When a (1 1 -2)-oriented Mn₂Pd₃Sn surface (#12) is calculated with DFT-r2SCAN, the work function is 4.11 eV. We ran DFT-HSE06 on InGaO₃ II and found that its volume is 11.5 Å³/atom. Experiment gives it a volume of 11.42 Å³/atom (diffraction). When NaGaSi2O6 (C2/c) is calculated with AFQMC on the volume (with the RPA's size correction), the bulk modulus by AFQMC is 123.2 GPa, the volume by AFQMC is 10.47 Å³ per atom and the correction by AFQMC to the volume is 0.2 %. As measured, it has a bulk modulus of 122 GPa (clinopyroxene, 300 K) and a volume of 10.43 Å³/atom (295 K, diffraction). We ran DFT-r2SCAN on ZrAl₂Ge (#139) and found that its density is 5.23 g/cm³, its energy above competing phases is 36 meV/atom, its cohesive energy is 4.66 eV/atom and its states at Fermi level is 0.40 per eV per atom.